Calculated properties

AM05 predicts that the Ti(Y) defect in tetragonal Pt9Y2Sb (space group P4/mmm) (site fraction 1/4) (remark: doubtful: it includes the strain energy of another functional's geometry) has a substitution energy of 0.52 eV.

MACE-MPA-0 (machine-learned potential) gives a neutral C vacancy (site 3 of 3) in Ti3C2O (space group C2/m) (36-atom cell, from the pure elements) a formation energy of 1.81 eV.

DFT-LDA gives monoclinic AlKS2 (space group C2/c) (remark: doubtful: it includes the strain energy of another functional's geometry) a formation energy of -1.41 eV/atom.

DFT (r2SCAN) gives the (100) surface plane of orthorhombic HgCd4SeTe4 (space group Imm2) (6.8 Å slab) an ionization potential of 5.49 eV.

TASK predicts that the (100) surface plane of tetragonal Al2Rh2Ca (space group P4/nmm) (6.4 Å slab) has a work function of 3.61 eV.

DFT (r2SCAN) gives the Ga(Al) defect (next to 8 Al, 4 Co, 1 Cu and 1 Ru) in tetragonal Al3CuCo3Ru (space group P4mm) (site fraction 1/12) a lattice constant a of 3.005 Å, a lattice constant c of 10.92 Å, a mean distance from the doped site to its 14 nearest neighbours of 2.718 Å and a change in volume per atom of 0.050 %.

DFT (r2SCAN) gives the Pd(Sn) defect in tetragonal SnIn2AgAu2 (space group P-4m2) (site fraction 1/4) (remark: doubtful) a substitution energy of -0.09 eV.

SG4 gives the As(In) defect in alpha′-InAg3 (site fraction 1/8) a density of states within about 0.4 eV of the Fermi level of 0.328 states/eV per atom.

DFT (r2SCAN) predicts that the Mn(Ni) defect in wolframite-type MoNiO4 (site fraction 1/4) (remark: not the ground state) has a calculated widest gap near the Fermi level of 0.486 eV and a calculated gap between filled and empty levels of 0.486 eV. When undoped MoNiO4 (P2/c) is measured, the band gap is 1.7 eV (polycrystal, 295 K, optical reflectance edge).

r²SCAN+rVV10 predicts that the (110) surface plane of tetragonal AlAg2Ti (space group P4/mmm) (6.3 Å slab) has a magnetic moment of 0.38 μB/atom.

MS-PBEl gives the (100) surface plane of orthorhombic AuCaSr2 (space group Pnma) (11.9 Å slab) a density of states within about 0.2 eV of the Fermi level of 0.883 states/eV per atom.

BEEF-vdW predicts that the V(Ni)^{0} defect in tetragonal NiCo2Ti (space group P4/mmm) (periodic cell with 32 atoms) has a density of states within about 0.4 eV of the Fermi level of 0.882 states/eV per atom, a spin polarisation near the Fermi level of -63.34 %, a net spin moment of the cell of 13.55 μB and a largest spin moment on one atom of 1.063 μB.

PBEsol+DMFT predicts that cubic RhVSb (space group F-43m) has a largest lasting moment of a d shell in the paramagnet of 1.161 μB, a largest instantaneous moment of a d shell of 2.200 μB and a mass enhancement of the quasiparticles of 2.073.

DFT (r2SCAN) predicts that the (110) surface plane of cubic CoRhMnSi (space group F-43m) (4.1 Å slab) has a magnetic moment of 1.36 μB/atom.

PBEsol+SOC predicts that the Bi(S) defect in trigonal Cd3STe2 (space group P3m1) (site fraction 1/4) (remark: doubtful) has a net spin moment of the cell of 0.001 μB and a largest spin moment on one atom of 0.000 μB.

DFT (r2SCAN) predicts that the As(S) defect (next to 2 Cd and 2 Zn) in trigonal Zn2CdS3 (space group P31m) (site fraction 1/18) has a lattice constant a of 6.787 Å, a lattice constant c of 6.489 Å, a mean distance from the doped site to its 4 nearest neighbours of 2.478 Å and a change in volume per atom of 0.676 %.

BLYP predicts that the O(i)^{0} defect in hexagonal Y2CN2O2 (space group P63/mmc) (vs. pure elements, 42 atoms/cell) (remark: doubtful: it includes the strain energy of another functional's geometry) has a formation energy of 1.23 eV.

DFT (r2SCAN) predicts that rhombohedral Sn2AuNi2Sb2 (space group R-3m) has a volume of 20.2 Å³/atom.

DFT (PBEsol) predicts that hexagonal GaY6Sb2 (space group P-62m) has a lowest optical phonon at the zone centre (negative if imaginary) of 40.39 cm⁻¹.

HISS predicts that monoclinic CoC4N2H8O4 (space group C2/m) has a magnetic moment of 0.16 μB/atom.

r²SCAN+D3(BJ) gives the Ru(Mo) defect in hexagonal Mo2ZrN3 (space group P63/mcm) (site fraction 1/12) a density of states within about 0.4 eV of the Fermi level of 0.456 states/eV per atom.

DFT (PBEsol) gives the (010) surface plane of monoclinic RuTaTi4 (space group C2/m) (6.7 Å slab) a work function of 4.56 eV.

DFT (r2SCAN) gives tetragonal Yb2Sb4O8BrCl (space group I4/mmm) a formation energy of -1.99 eV/atom.

DFT (PBEsol) predicts that orthorhombic Cd4Pd3 (space group Immm) has a volume of 17.1 Å³/atom.

WC predicts that the (100) surface plane of monoclinic Cu5Ni4Co (space group C2/m) (6.2 Å slab) (remark: doubtful: it includes the strain energy of another functional's geometry) has a surface energy of 2.64 J/m2.

DFT (PBEsol) gives the As(Se) defect in tetragonal BeMgSe2 (space group I-42d) (site fraction 1/16) a calculated widest gap near the Fermi level of 1.847 eV and a calculated gap between filled and empty levels of 0.197 eV.

hybrid DFT (HSE06) gives the Ga(Al)^{0} defect in triclinic AlGaMgSe3Te (space group P1) (periodic cell with 35 atoms) a calculated widest gap near the Fermi level of 2.748 eV and a calculated gap between filled and empty levels of 2.748 eV.

HISS gives the Sc(i)^{0} defect in tetragonal Sc4GeSe3 (space group I4/mmm) (periodic cell with 32 atoms) a density of states within about 0.4 eV of the Fermi level of 0.331 states/eV per atom.

DFT (r2SCAN) gives hexagonal GaCrNbC (space group P63mc) a calculated band gap of 0.00 eV.

PET-OMat-S (machine-learned potential) gives tetragonal ZnNi2Mo (space group P4/mmm) a bulk modulus of 186 GPa.

DFT (r2SCAN) gives a (10-10)-oriented slab of Ru5W (~8 Å slab cut parallel to {11-20} of the hexagonal parent structure, with Cu occupying the outermost Ru sites) a density of states within about 0.2 eV of the Fermi level of 0.889 states/eV per atom.

DFT (r2SCAN) gives the (110) surface plane of tetragonal Ru3NbTaTi (space group P4mm) (8.6 Å slab) a mean distance to the nearest neighbour of 2.606 Å, a distance between the film's outermost nuclei of 6.726 Å and a shortest distance between two atoms of 2.539 Å.